Computed values

formula & space group & case & method & remark & result & lab value \\
\hline
RuNi2Ga & Fm-3m & - & vdW-DF & without LO-TO splitting & highest zone-center phonon 154 cm⁻¹ & - \\
zinc blende ZnS & - & - & HSE06@PBE & - & calculated smallest direct gap 3.313 eV & band gap = 3.66 eV (zincblende, 300 K) \\
MgFe2F8 & I422 & - & r2SCAN meta-GGA & - & magnetic moment 0.00 μB per atom & - \\
Hf2ZrC3 & I4/mmm & - & optB88-vdW & - & volume 12.7 Å³ per atom & - \\
Li6SbBi & R-3m & - & RPBE & - & hole mass (harmonic mean over directions) 0.221 m_e & - \\
Fe4CoPd & Pm & - & DFT (PBEsol) & - & volume 11.8 Å³ per atom & - \\
MnFe4 & I4/mmm & +2% biaxial strain in the (001) plane & LDA (VWN) & - & calculated band gap 0.00 eV & - \\
K4PtPd & R-3m & - & PET-OMat-S (machine-learned potential) & - & elastic constant C44 6.45 GPa; Poisson's ratio (Hill average) 0.333; longitudinal speed of sound in a polycrystal 2.443 km/s; transverse speed of sound in a polycrystal 1.222 km/s; elastic Debye temperature 120.4 K & - \\
LaAlO3 & Imma & under an applied pressure of 3 GPa & DFT (PBEsol) & - & electron effective mass 0.61 electron masses & - \\
AgCuIn4 & I422 & - & r²SCAN+D3(BJ) & - & density of states within about 0.2 eV of the Fermi level 0.359 states/eV per atom & - \\
Ba2SnTiO6 & Pmm2 & under an applied pressure of 3 GPa & DFT (PBE) & - & lattice constant a 4.073 Å; lattice constant b 8.096 Å; lattice constant c 4.133 Å; density 6.545 g/cm³; mean distance to the nearest neighbour 2.138 Å; mean distance from the Sn site to its 6 nearest neighbours 2.067 Å & - \\
Zr2SnPtSe8 & - & sheet & DFT-LDA & - & ionization energy 5.61 eV & - \\
Cu4S2SeTe & P3m1 & - & DFT (PBEsol) & - & calculated band gap 0.00 eV & - \\
TaSbO5 & I4mm & - & DFT (PBE) & doubtful: it includes the strain energy of another functional's geometry & formation energy -1.83 eV per atom & - \\
Cu2InGaO4 & P-3m1 & - & GW (G0W0 from PBE) & - & calculated smallest direct gap 2.062 eV & - \\
Ge2HfSnO6 & I4mm & under an applied pressure of 6 GPa & DFT-LDA & - & volume 12.6 Å³ per atom & - \\
ordered In0.25Ga0.75Sb & P-4m2 & ordered, space group Pmm2 & r2SCAN meta-GGA & - & lattice constant a 4.408 Å; lattice constant c 12.51 Å; density 5.540 g/cm³; mean distance to the nearest neighbour 2.686 Å & - \\
SrCo2ZrO6 & P4/mmm & at 6 GPa & PET-MAD-S 1.6 (machine-learned potential) & - & volume 9.8 Å³ per atom & - \\
rock salt TiN & - & - & BLYP & - & volume 9.9 Å³ per atom & volume = 9.49 Å³/atom (diffraction) \\
MoZrTaSe6 & - & two-dimensional structure & DFT (PBEsol) & doubtful & work function 5.03 eV & - \\
In5GaSb6 & C2/m & - & r2SCAN meta-GGA & - & volume 27.5 Å³ per atom & - \\
Zr3O & R32 & - & DFT (PBE) & - & lattice constant a 5.656 Å; lattice constant c 31.29 Å; density 6.660 g/cm³; mean distance to the nearest neighbour 2.274 Å; shortest distance from O to its first shell of neighbours 2.273 Å; longest distance from O to its first shell of neighbours 2.280 Å & - \\
SiGe & I-4m2 & +3% uniaxial strain along [110] & DFT (PBEsol) & - & lattice constant a 3.969 Å; lattice constant c 16.46 Å; density 3.872 g/cm³; mean distance to the nearest neighbour 2.402 Å; shortest distance from Si to its first shell of neighbours 2.382 Å; longest distance from Si to its first shell of neighbours 2.411 Å & - \\
MnFe5 & P-3m1 & +1.5% (0001) biaxial strain & r2SCAN meta-GGA & - & density of states within about 0.2 eV of the Fermi level 0.996 states/eV per atom; spin polarisation near the Fermi level -20.32 %; largest spin moment on one atom 2.960 μB & - \\
GaPt7 & Fm-3m & - & DFT (PBEsol) & - & lattice constant a 7.810 Å; density 20.01 g/cm³; mean distance to the nearest neighbour 2.761 Å & - \\
ordered Zr0.25Ti0.75O2 & Immm & +2% (001) biaxial strain & GFN1-xTB (tight binding) & doubtful & electron effective mass 1.60 electron masses & - \\
perovskite BaZrS3 & - & +3% (100) biaxial strain, out-of-plane dimension fixed & HSE06@PBE & - & calculated band gap 1.81 eV & unstrained BaZrS3 (Pnma): band gap = 1.78 eV (powder, diffuse reflectance) \\
TaW3S4Se4 & P3m1 & - & GFN1-xTB (tight binding) & without LO-TO splitting & highest zone-center phonon 422 cm⁻¹ & - \\
CoFe & P-3m1 & -0.5% (10-10) biaxial strain & EAM (force field) & - & volume 11.3 Å³ per atom & unstrained CoFe (Pm-3m): volume = 11.66 Å³/atom (diffraction) \\
CaGa5 & P-6m2 & - & DFT-LDA & - & calculated band gap 0.00 eV & - \\
Hg3Bi2 & P-3m1 & - & PW91 & - & density of states within about 0.2 eV of the Fermi level 0.315 states/eV per atom & - \\
PbSiGe2 & R3m & - & DFT (PBE) & - & lattice constant a 4.225 Å; lattice constant c 21.15 Å; density 5.796 g/cm³; mean distance to the nearest neighbour 2.513 Å & - \\